Calculated properties

rock salt CsF (Fm-3m), biaxially strained by +0.75% in the (001) plane; PBEsol; calculated Eg^dir: 5.604 eV
SnPdAu (Imm2); HSE06 (remark: doubtful: it relaxed to a cell whose proportions differ from the given one's by over 8%); calculated energy band gap: 0.00 eV
ZnMgBa4 (P4/mmm); PBEsol; minimum optical phonon frequency ω_min at the Γ point (imaginary modes negative): 28.74 cm-1
MgSiO3 (R3c); r2SCAN; density ρ: 3.987 g/cm3; mean distance to the closest neighbouring atom: 1.804 angstrom; lattice constant a: 4.829 angstrom; length of lattice vector c: 12.42 angstrom; average Si-site bond length (3 nearest neighbors): 1.755 angstrom; vs experiment: MgSiO3 (enstatite (orthorhombic), Pbca): density = 3.18 g/cm³ (293 K)
CaPdF6 (Fm-3m); SevenNet-l3i5 (machine-learned potential); ΔEf: -2.30 eV/atom
NaAgHgSiSeTe3 (P1); PET-OMat-S (machine-learned potential); Voigt–Reuss–Hill shear modulus: 6.16 GPa; Hill-averaged Young's modulus: 16.36 GPa; highest Γ-point phonon frequency of the simulation cell: 408.2 cm-1; Poisson's ratio from the Hill-averaged bulk and shear moduli: 0.329; polycrystalline longitudinal sound velocity: 2.155 km/s; transverse sound velocity vt of the polycrystalline aggregate: 1.088 km/s
Bi3SbSSeTe4 (Cm); r2SCAN+D3(BJ); hole effective mass (harmonic mean over directions): 0.406 m_e; highest Γ-point phonon frequency of the simulation cell: 203.5 cm-1
TaNO (I41md), biaxially strained by -4.5% in the (001) plane; r2SCAN; out-of-plane strain ε⊥ for the (001) orientation: 7.075 %
BiBaRb (P63/mmc), lattice parameters set to RbBaSb values; HSE06; calculated energy band gap: 0.58 eV
Ru2CaSiGe (I4mm), lattice parameters set to CaCo2SiGe values; PBEsol; ρλ figure of merit for c-axis transport: 12.77 10⁻¹⁶ Ω m²
MgLiNaCl4 (P2/m); PBEsol+D3(BJ) (remark: doubtful: it includes the strain energy of another functional's geometry); ΔEf: -1.98 eV/atom
AlCrBi2O6 (R3); r2SCAN; volume per atom: 11.5 Å^3/atom
GeTiO4 (Cc), -1% biaxial strain in the (100) plane; evGW0@PBEsol; calculated energy band gap: 7.33 eV
CuNa4KO2Se (P4/mmm); LDA; electron effective mass m*: 0.59 m_e
AlAsSiSe (P3m1); rVV10; volume per atom: 24.6 Å^3/atom
V2BiYO8 (I-4m2); optB88-vdW; calculated energy band gap: 2.77 eV; vs experiment: Bi0.5Y0.5VO4 (alloy, I41/amd): band gap = 2.7 eV (diffuse reflectance onset)